First-principles data

GaAl2N3 (space group P3m1), Mg substituting for Al (site 1 of 4), 8.33% Mg
functional: PBE
unit-cell parameter a: 3.172 angstrom
c lattice constant: 15.34 angstrom
average distance from the impurity site to the 4 nearest atoms: 2.065 angstrom
volumetric strain based on volume per atom: 1.189 %

Lu2ScAlO6 (space group R3, no. 146)
functional: LDA
remark: doubtful: it includes the strain energy of another functional's geometry
E_form: -3.67 eV/atom

IrCoSi2 (space group P21), (100) surface, 9.1 Å film
functional: MS2
work function Φ: 4.82 eV

HfSnS2Se2 (space group P3m1, no. 156), neutral tin antisite on the selenium site (next to 3 Sn), 24-atom supercell
functional: PBE+D3(BJ)
mean outward relaxation of the nearest neighbours around the defect: 0.103 angstrom
greatest distance moved by any host atom: 0.664 angstrom

InGaN2 (space group P3m1, no. 156), neutral gallium vacancy defect, 36-atom supercell
functional: PBE
mean outward relaxation of the nearest neighbours around the defect: 0.357 angstrom
greatest distance moved by any host atom: 0.371 angstrom

Li6ZnO4 (space group P42/nmc, no. 137), gallium at the zinc position, substitution level 1/4
functional: PBE
substitution energy: 1.18 eV

NbWSi4 (space group C2/m), (100) surface, 12.0 Å film
functional: LDA
work function Φ: 4.43 eV

Co3RuSi8 (space group Pm-3m, no. 221)
functional: PET-OMat-S (machine-learned potential)
E_form: -0.39 eV/atom

HfTaC2 (space group P4/mmm, no. 123)
functional: PBEsol
electronic density of states near the Fermi level (within about 0.2 eV): 0.268 states/eV per atom
avg. Fermi velocity v_F: 7.915 10⁵ m/s
VRH shear modulus G: 222.7 GPa
E_VRH: 535.9 GPa
stiffness matrix element C11: 578.6 GPa
stiffness matrix element C12: 200.9 GPa
measured: HfTaC2 (alloy, Fm-3m): Young's modulus = 549 GPa (95.7% dense)

BiSbSe3 (space group Pnma), (100) surface, 17.4 Å film
functional: WC
remark: doubtful: it includes the strain energy of another functional's geometry
surface energy σ: 0.18 J/m²

InGaS2 (space group P-3m1, no. 164), 2D slab, 1 monolayer
functional: HSE06@PBE
calculated bandgap: 2.85 eV

strontianite (SrCO3) (space group Pnma), (010) surface, 10.3 Å film
functional: r²SCAN
remark: doubtful: it includes the strain energy of another functional's geometry
surface energy σ: 0.91 J/m²

MoNbAs2(10-10) slab (space group P-3m1, no. 164), slab thickness = 5.8 Å
functional: PBEsol
work function Φ: 4.63 eV

NaLiTaNbO6 (space group R3, no. 146)
functional: SevenNet-l3i5 (machine-learned potential)
stiffness matrix element C44: 37.24 GPa
ω_max(Γ) of the simulation cell: 883.9 cm⁻¹
Poisson's ratio (Hill): 0.287
polycrystalline longitudinal sound velocity: 5.359 km s⁻¹
polycrystalline transverse sound velocity: 2.930 km s⁻¹
elastic-constant Debye temperature T_D: 427.2 K

GeSb2Se2Te2 (space group R3m, no. 160), bismuth at the antimony position (site 2 of 2), substitution level 1/8
functional: rev-vdW-DF2
substitution energy: -0.23 eV

ScGa2AlO6 (space group R3)
functional: MACE-MPA-0 (machine-learned potential)
E_form: -2.68 eV/atom